Computed values

Within the Bethe-Salpeter equation (on r2SCAN's bands), LiLuMo<sub>2</sub>O<sub>8</sub> (#82) is found to have a lowest singlet exciton binding energy from the Bethe–Salpeter equation of 1.135 eV, a first bright exciton energy above S<sub>1</sub> of 345 meV, a total oscillator strength density of the lowest-lying bright exciton of 0.15 per nm³, an oscillator strength of the first bright exciton along its strongest polarization direction of 0.4 per nm³ and an E(S<sub>1</sub>) − E(T<sub>1</sub>) of 168.5 meV.

Within DFT-r2SCAN, Mn<sub>2</sub>IrPt (#139) is found to have a cell volume per atom of 14.1 A^3/atom.

mercuric fluoride (#62) was studied in DFT-PBE, where its cell volume per atom equals 14.8 A^3/atom. When HgF2 (Fm-3m) is measured, the volume is 14.17 Å³/atom (diffraction).

Within DFT-r2SCAN, Lu<sub>2</sub>TiO<sub>5</sub> (#12) is found to have a mass per unit volume of 8.03 g/cm³ and a cohesive energy E<sub>c</sub> of 7.11 eV atom⁻¹.

Within DFT-r2SCAN, Ni2Ga2O5 (C2/m) is found to have a total magnetic moment per atom of 0.00 Bohr magnetons per atom.

Within derived from the RPA on formation and cohesion (on PBEsol's orbitals), NaLi<sub>5</sub>B<sub>2</sub>N<sub>4</sub> (#4) is found to have an E<sub>form</sub>(RPA) normalised by the number of N atoms of -2.51 eV.

Within DFT-r2SCAN, tetragonal potassium manganese fluoride (#140) is found to have a computed band gap of 3.42 eV.

Within DFT-r2SCAN, Sr<sub>3</sub>Fe<sub>2</sub>O<sub>5</sub>Br<sub>2</sub> (#139) is found to have a computed minimum vertical gap between the valence and conduction bands of 1.86 eV.

UHf<sub>2</sub>ZrN<sub>4</sub> (#164) was studied in DFT-r2SCAN, where its mass per unit volume equals 12.36 g/cm³, its E<sub>hull</sub> (compound itself excluded from the hull) equals 75 meV per atom, its cohesive energy E<sub>c</sub> equals 7.19 eV atom⁻¹ and its electronic density of states at the Fermi level N(E<sub>F</sub>) equals 0.31 per eV per atom.

Within DFT-r2SCAN, Ac<sub>3</sub>NS<sub>3</sub> (#12) is found to have a mass per unit volume of 6.66 g/cm³, an E<sub>hull</sub> (compound itself excluded from the hull) of 109 meV per atom and a cohesive energy E<sub>c</sub> of 5.64 eV atom⁻¹.

Within DFT-r2SCAN, Li2PmZn4 (I4/mmm) is found to have a formation enthalpy of -0.31 eV atom⁻¹.

Within DFT-r2SCAN, Dy2SeS2 (P-3m1) is found to have a mass per unit volume of 6.37 g/cm³ and an E<sub>hull</sub> (compound itself excluded from the hull) of 70 meV per atom.

Within DFT-r2SCAN, NaLi<sub>3</sub>TeO<sub>5</sub> (#2) is found to have a formation enthalpy of -1.85 eV atom⁻¹.

Tl5Tm2Bi3Te10 (Cmcm) was studied in r2SCAN+rVV10, where its cell volume per atom equals 34.8 A^3/atom.

Within DFT-r2SCAN, Fe<sub>2</sub>SiSe<sub>4</sub> (#121) is found to have a formation enthalpy of -0.33 eV atom⁻¹.

Within r2SCAN+U, Mn2HF3 (P21) is found to have a computed minimum vertical gap between the valence and conduction bands of 3.27 eV.